First-principles data

r2SCAN predicts that Ba3Zn2As4 in C2/m (cell parameters taken from Ba3Zn2P4) has a ⟨dNN⟩ of 2.742 Å and an average distance from the As site to its first coordination shell of 2.523 Å.

PET-OMAD-S (machine-learned potential) predicts that GeSi3C3Sn in R3m has a volume of 13.9 Å³ per atom.

r2SCAN gives InB2AlN4 in I-4 (remark: without LO-TO splitting) a highest phonon wavenumber at q = 0 (without LO–TO splitting) of 849 cm^-1.

r2SCAN predicts that TiV2C in Cmcm (remark: without LO-TO splitting) has a highest phonon wavenumber at q = 0 (without LO–TO splitting) of 541 cm^-1.

PBEsol predicts that SmIr2Si2 in I4/mmm has a formation energy per atom of -1.04 eV/atom.

r²SCAN+rVV10 predicts that CaNiN (calcium nickel nitride) in P4_2/mmc has a volume of 14.5 Å³ per atom. In the lab, it shows a volume of 14.98 Å³/atom (diffraction).

HSE06 predicts that Hg2BC2 in I4/mmm has a formation energy per atom of 1.33 eV/atom.

HSE06 predicts that Ba2FeTaO6 in Fm-3m (remark: not the ground state; without LO-TO splitting) has a highest phonon wavenumber at q = 0 (without LO–TO splitting) of 809 cm^-1.